Calculated properties

Task: estimate the rSCAN result for a sheet of CdSeMoO6 (ε_biax = +1.5% in plane).
Answer: calculated direct band gap 3.779 eV

Q: What does HSE06@PBE give for monoclinic PdSe2O5 (C2/c) ((010)-plane biaxial strain: -1%)?
A: The calculated direct band gap is 2.494 eV.

Q: What does HSE06 hybrid DFT give for wurtzite BN (biaxially strained by +2.4% in the (0001) plane, cell otherwise fixed)?
A: The calculated direct band gap is 9.516 eV.
As measured, BN (hexagonal (layered), P63/mmc) has a smallest direct gap of 6.42 eV (film, 300 K, photocurrent excitation spectroscopy).

Task: estimate the vdW-DF-C09 result for tetragonal HfSi5N8 (I-4).
Answer: calculated direct band gap 3.407 eV

Task: estimate the LAK result for tetragonal ScTaO4 (P-4m2) (P = 10 GPa).
Answer: calculated direct band gap 3.858 eV

Q: What does HSE06@PBE give for rutile-type SiO2 (P = 4 GPa)?
A: The calculated direct band gap is 7.768 eV.
When SiO2 (P42/mnm) at ambient pressure is measured, the optical gap is 8.75 eV (single crystal, 290 K, optical absorption threshold).

Q: What does HSE06@PBE give for tetragonal Na2HgO2 (I4/mmm) ((001)-plane biaxial strain: +1.6%)?
A: The calculated direct band gap is 3.339 eV.

Task: estimate the HSE06@PBE result for tetragonal Sn3ZnO4 (P4mm).
Answer: calculated direct band gap 1.855 eV

Task: estimate the DFT-LDA result for rhombohedral ordered Cd0.5Zn0.5Te (R3m) ((0001)-plane biaxial strain: -0.75%).
Answer: calculated direct band gap 0.701 eV

Q: What does GGA-PBE give for Zn2SnGeN4 (Pc)?
A: The calculated direct band gap is 0.685 eV.

Task: estimate the PBE0@PBE result for triclinic ordered Hf0.25Zr0.75O2 (P1).
Answer: calculated direct band gap 6.401 eV

Task: estimate the HSE06@PBE result for In3AlP4 (Amm2) (-2% uniaxial strain along [010]).
Answer: calculated direct band gap 1.667 eV
In experiments on In3AlP4 (alloy, P63mc), the band gap is 2.05 eV (nanostructure, 300 K, cathodoluminescence).

Task: estimate the GGA-PBE result for orthorhombic Ga5AlP3As3 (Pmm2) (under uniaxial strain of +1% in the [001] direction).
Answer: calculated direct band gap 1.245 eV

Task: estimate the GW (G₀W₀@PBE) result for monoclinic Al2S3 (Cc).
Answer: calculated direct band gap 4.446 eV
As measured, Al2S3 (P61) has a band gap of 4.1 eV.

Task: estimate the HSE06@PBE result for tetragonal BaBiS2F (P4/nmm).
Answer: calculated direct band gap 1.365 eV

Task: estimate the r2SCAN meta-GGA result for orthorhombic MgZn2Se3 (Imm2) (under uniaxial strain of +4.5% in the [001] direction).
Answer: calculated direct band gap 2.164 eV

Task: estimate the GGA-PBEsol result for tetragonal ordered AlAs0.5Sb0.5 (P-4m2).
Answer: calculated direct band gap 0.640 eV

Task: estimate the revPBE result for cubic ordered CdTe0.75Se0.25 (P-43m) ((111)-plane biaxial strain: -0.5%).
Answer: calculated direct band gap 0.586 eV

Q: What does DFT-LDA give for monoclinic ordered Cd0.75Zn0.25Se (Pm) (under uniaxial strain of +0.8% in the [100] direction)?
A: The calculated direct band gap is 0.465 eV.

Task: estimate the GGA-PBE result for monoclinic MgZn6O7 (C2/m).
Answer: calculated direct band gap 1.267 eV

Q: What does PBE+D3(BJ) give for trigonal ordered MoSSe0.5Te0.5 (P3m1) (under uniaxial strain of +2% in the [0001] direction)?
A: The calculated direct band gap is 0.520 eV.

Task: estimate the HSE06 hybrid DFT result for CdZnS2 (P3m1) (+3% biaxial strain in the (0001) plane).
Answer: calculated direct band gap 2.545 eV

Task: estimate the r2SCAN meta-GGA result for hexagonal ZnSe.
Answer: calculated direct band gap 1.753 eV
Experiment gives it a band gap of 2.8 eV (wurtzite).

Q: What does HSE06@PBE give for cubic PbHfO3 (Pm-3m) (initialized in Pm-3m symmetry)?
A: The calculated direct band gap is 3.520 eV.
When PbHfO3 (perovskite, Pbam) is measured, the band gap is 3.4 eV (optical measurement).

Q: What does GGA-PBE give for SrGeO3 (R32) (at 20 GPa)?
A: The calculated direct band gap is 2.236 eV.
Experiment gives SrGeO3 (cubic perovskite, Pm-3m) at ambient pressure a smallest direct gap of 3.5 eV.

Q: What does GLLB-SC give for trigonal ordered Cd0.5Mg0.5S (P3m1)?
A: The calculated direct band gap is 3.494 eV.

Q: What does B3LYP give for B20 CoSi ((111)-plane biaxial strain: +2.4%) (remark: doubtful: the step to a band edge, which was taken from another method's bands, may not hold here)?
A: The calculated direct band gap is 0.600 eV.

Q: What does HSE06@PBE give for monoclinic ordered GaP0.5As0.5 (Cm) ((001)-plane biaxial strain: +3%)?
A: The calculated direct band gap is 1.061 eV.
In experiments on GaP0.5As0.5 (alloy, F-43m), the smallest direct gap is 2.04 eV (polycrystal, 1e+17 carriers per cm³, 300 K, electroreflectance).

Task: estimate the HSE06@PBE result for trigonal MgZn2O3 (P3m1).
Answer: calculated direct band gap 2.993 eV
In the lab, MgZn2O3 (alloy, P63mc) shows a band gap of 3.99 eV (film, optical transmission).

Task: estimate the HSE06@PBE result for monoclinic Ba4P2FCl (C2/m) ((010)-plane biaxial strain: +0.5%).
Answer: calculated direct band gap 1.803 eV

Task: estimate the GW (G₀W₀@PBEsol) result for monoclinic ordered GeS0.5Te0.25Se0.25 (Pm).
Answer: calculated direct band gap 1.119 eV

Q: What does WC give for tetragonal SiZr2TiO8 (I-4)?
A: The calculated direct band gap is 3.374 eV.